TaAlW<sub>6</sub> [P4/mmm, tetragonal] | mBEEF | calculated band gap: 0.0 eV
InTe [C2/m, monoclinic] | r2SCAN+D3(BJ) | calculated band gap: 1.1 eV; vs lab value: InTe (I4/mcm): band gap 0.22 eV (polycrystal, optical absorption)
Sn<sub>3</sub>SSe<sub>5</sub> [R3, rhombohedral] | RS-DDH | calculated band gap: 1.4 eV; vs lab value: Sn3SSe5 (alloy, P-3m1): optical gap 1.41 eV (300 K, piezoreflectance)
Pd<sub>7</sub>Pb [I4/mmm, tetragonal] | r2SCAN+SOC | calculated band gap: 0.0 eV
ZnInNO [Pmc2<sub>1</sub>, orthorhombic] | B3PW91 | calculated band gap: 1.6 eV
TiV<sub>5</sub>W<sub>2</sub> [I4/mmm, tetragonal] | rMS-RPBEl | calculated band gap: 0.0 eV
PbGe<sub>4</sub>SSe<sub>4</sub> [R3m, rhombohedral] | DFT-HSE06 | calculated band gap: 0.8 eV
Ta<sub>3</sub>ZrW<sub>2</sub> [P4/mmm, tetragonal], uniaxial [001] strain of +1% | DFT-HSE06 | calculated band gap: 0.0 eV
Mg<sub>3</sub>Hg<sub>2</sub>SSe<sub>4</sub> [R3m, rhombohedral] | HISS | calculated band gap: 1.4 eV
In<sub>2</sub>AlGaTe<sub>2</sub>Se<sub>2</sub> [P1, triclinic] | DFT-HSE06 | calculated band gap: 1.0 eV
In3Al3NP5 [P3m1], at 4.5 GPa | AM05 | calculated band gap: 0.0 eV
Ba<sub>2</sub>ZrSnO<sub>6</sub> [Fm-3m, cubic] | DFT-HSE06 | calculated band gap: 5.9 eV; vs lab value: BaZr0.5Sn0.5O3 (alloy, Pm-3m): band gap 4.2 eV (UV-vis diffuse reflectance at room temperature)
rhombohedral Cd5SSeTe3 [R3m], on the lattice of Hg5SSeTe3 | DFT-r2SCAN | calculated band gap: 0.6 eV
Al2CO [I-42d], -2% uniaxial strain along [100] | DFT-HSE06 | calculated band gap: 2.8 eV
TlCl<sub>2</sub>Br [Cm, monoclinic], pressurized to 3 GPa | B1WC | calculated band gap: 2.9 eV
MgRu2B2 [P4/mbm] | HSE03 | calculated band gap: 0.0 eV
Mg<sub>2</sub>CdN<sub>2</sub> [C2/m, monoclinic], keeping the Mg<sub>2</sub>ZnN<sub>2</sub> lattice | optB88-vdW | calculated band gap: 0.9 eV
SrCaPtZn [F-43m, cubic] | LAK | calculated band gap: 0.0 eV
PbSn [R-3m, rhombohedral] | DFT-PBEsol | calculated band gap: 0.0 eV
Cs<sub>3</sub>K<sub>2</sub>AuSb<sub>2</sub> [R-3m, rhombohedral], +2.4% isotropic strain within the (0001) plane | PBEsol+D3(BJ) | calculated band gap: 0.8 eV
CoNi<sub>2</sub>Cu [R-3m, rhombohedral] | rev-vdW-DF2 | calculated band gap: 0.0 eV
Pt<sub>2</sub>Zn<sub>2</sub>Sn [P-3m1, trigonal] | DFT-PBEsol | calculated band gap: 0.0 eV
RuGe [P6/mmm, hexagonal], keeping the FeGe lattice | r2SCAN-L | calculated band gap: 0.0 eV; vs lab value: unstrained RuGe (B20 cubic, P213): band gap 0.15 eV (ceramic, electrical resistivity)
WMn2Si [Fm-3m] | N12-SX | calculated band gap: 0.0 eV
Er<sub>3</sub>InC [Pm-3m, cubic], keeping the Er<sub>3</sub>InO lattice | DFT-r2SCAN | calculated band gap: 0.0 eV
CsHS [P2<sub>1</sub>/m, monoclinic] | DFT-HSE06 | calculated band gap: 4.3 eV
In2Ga2P3Sb [R3m] | DFT-HSE06 (remark: doubtful) | calculated band gap: 0.3 eV
V<sub>4</sub>CrMo<sub>3</sub> [Fmmm, orthorhombic] | OFR2 | calculated band gap: 0.0 eV
CoAsO<sub>4</sub> [C2/m, monoclinic], -2.4% isotropic strain within the (100) plane | r2SCAN+D3(BJ) | calculated band gap: 2.1 eV
Ag<sub>2</sub>ZnSnS<sub>4</sub> [I-42m, tetragonal], +1.5% isotropic strain within the (001) plane | DFT-HSE06 | calculated band gap: 1.3 eV
TaRhRuCu [F-43m, cubic] | HISS | calculated band gap: 0.0 eV
CdB<sub>2</sub>GeO<sub>6</sub> [R-3, rhombohedral] | DFT-HSE06 | calculated band gap: 5.5 eV